Calculated properties

Ag$_{2}$CuPbSe$_{4}$ [I$\bar{4}$]; SevenNet-l3i5 (machine-learned potential); volume per atom 27.1 Å³ per atom
ScAuIn5 [P4/mmm], -1% uniaxial strain along [001]; DFT (r2SCAN); volume per atom 23.4 Å³ per atom
Ti$_{6}$C$_{3}$S$_{2}$ [C2/m], (100)-plane biaxial strain: -2%; hybrid DFT (HSE06); volume per atom 12.6 Å³ per atom
ordered CoNiGe$_{0.5}$Si$_{0.5}$ [P4mm]; SevenNet-l3i5 (machine-learned potential); volume per atom 11.7 Å³ per atom
Sc$_{2}$CI$_{2}$ [P$\bar{3}$m1]; HSE06+D3(BJ); volume per atom 21.9 Å³ per atom
ordered In$_{0.4}$Al$_{0.6}$As$_{0.6}$Sb$_{0.4}$ [Imm2]; PET-MAD-S 1.6 (machine-learned potential); volume per atom 27.5 Å³ per atom
Pt$_{7}$Ag [Fm$\bar{3}$m]; hybrid DFT (HSE06); volume per atom 15.3 Å³ per atom
NaLiAgF$_{6}$ [P$\bar{3}$1c]; PET-MAD-S 1.6 (machine-learned potential); volume per atom 12.8 Å³ per atom
ordered Ba$_{0.5}$Sr$_{0.5}$TiO$_{3}$ [P4/mmm]; PET-MAD-S 1.6 (machine-learned potential); volume per atom 12.3 Å³ per atom
InGa$_{5}$AsSb$_{5}$ [P3m1]; DFT (r2SCAN); volume per atom 28.8 Å³ per atom
BaCuZn$_{2}$ [Cmcm]; DFT (r2SCAN); volume per atom 22.7 Å³ per atom
Zn4Sn3SiP8 [C2], +1.2% biaxial strain in the (001) plane; DFT (r2SCAN); volume per atom 22.0 Å³ per atom
hexagonal ditungsten trinitride; r2SCAN+D3(BJ)-ATM; volume per atom 11.2 Å³ per atom
HfRh$_{5}$ [Cmmm]; DFT-PBEsol; volume per atom 14.4 Å³ per atom
C15 ZrCr2 [Fd-3m]; DFT (r2SCAN); volume per atom 14.9 Å³ per atom; vs measured: volume 15.65 Å³/atom (diffraction)
Ag2FeCuP2O8 [P-4], -1.5% uniaxial strain along [001]; DFT (r2SCAN); volume per atom 13.2 Å³ per atom
GaAl$_{2}$P$_{3}$ [Cc], -1% axial strain in the [100] direction; GFN1-xTB (tight binding); volume per atom 21.6 Å³ per atom
Ta3Cr2Rh [P4/mmm]; DFT (r2SCAN); volume per atom 15.1 Å³ per atom
Ba$_{5}$Bi$_{4}$ [Cmce], external pressure of 0.5 GPa; CHGNet 0.3.0 (machine-learned potential); volume per atom 44.2 Å³ per atom
TiCoNiCu [Pmmm]; SevenNet-0 (machine-learned potential); volume per atom 12.0 Å³ per atom
KRbNaHoF$_{6}$ [P4/nmm]; SevenNet-l3i5 (machine-learned potential); volume per atom 18.5 Å³ per atom
Ca$_{2}$LaAg$_{2}$In$_{7}$ [R$\bar{3}$m]; SevenNet-0 (machine-learned potential); volume per atom 25.7 Å³ per atom
MoAg [Pm-3m]; DFT (LDA); volume per atom 15.7 Å³ per atom
Mo$_{5}$Ir [Amm2]; PET-OMat-S (machine-learned potential); volume per atom 15.7 Å³ per atom